Formula	Symmetry	System	Method	Mean atomic volume [Å3/atom]	experiment
InCuPd2	P4/mmm	-1% biaxial strain in the (110) plane	DFT-r2SCAN	15.1	-
NaCl-type magnesium selenide	-	-	DFT-PBEsol	20.2	-
Ga3PdCa3Ge2	P-62m	+2% biaxial strain in the (0001) plane	PET-OMAD-S (machine-learned potential)	20.3	-
LaAg5Se4	C2/m	-	DFT-PBEsol	23.3	-
Hg5MgS6	C222	-	PET-MAD-S 1.6 (machine-learned potential)	25.6	-
MgBa2SeO6	Fm-3m	+2.4% biaxial strain in the (001) plane	OFR2	12.8	-
PbH4	C2/c	at 2 GPa	r2SCAN+D3(BJ)	12.4	-
C6H2B2Cl2O4	P-1	-	DFT (LDA)	11.8	volume 13.04 Å³/atom (100 K, diffraction)
Zn2MgCaSe4	P1	-	DFT-HSE06	27.3	-
Ir2CoPdSi2	P3m1	-2% biaxial strain in the (0001) plane	PET-OMat-S (machine-learned potential)	13.2	-
SnAgMn2S4	I-4	-	DFT-PBEsol	21.8	-
TiCaCl5	C2/c	-	SevenNet-0 (machine-learned potential)	27.3	-
HfZrTiSe6	P312	+1% biaxial strain in the (0001) plane	rev-vdW-DF2	24.2	-
MnP-type molybdenum monoarsenide	-	-	DFT-r2SCAN	16.3	-
T′-lanthanum cuprate	I4/mmm	-	WC	14.1	La2CuO4 (Cmce): volume 13.58 Å³/atom (diffraction)
Y5O7	C2/m	-	DFT-HSE06	13.6	-
urea phase I (CH4N2O)	-	at 3 GPa	r2SCAN+D3(BJ)	7.8	CH4N2O (P-421m) at ambient pressure: volume 9.11 Å³/atom (293 K, diffraction)
Sn2In3IrScY2	Amm2	-	DFT-PBEsol	22.8	-
Ni5PtCoPd3	Pm	-	EAM (force field)	12.5	-
Pb2SnZnS4	Pm	at 4 GPa	PET-OMAD-S (machine-learned potential)	23.7	-
Ga4TiO8	C2/m	-	PET-OMat-S (machine-learned potential)	11.6	-
1T-vanadium ditelluride	P-3m1	+1% uniaxial strain along [0001]	r2SCAN+rVV10	26.2	unstrained VTe2 (C2/m): volume 24.47 Å³/atom (diffraction)
C14H14N4O6	P-1	-	PET-OMat-S+D3(BJ) (machine-learned potential)	8.8	volume 9.09 Å³/atom (100 K, diffraction)
carbon tetrabromide	I-42m	-	PET-OMAD-S+D3(BJ) (machine-learned potential)	26.8	CBr4 (C2/c): volume 31.88 Å³/atom (diffraction)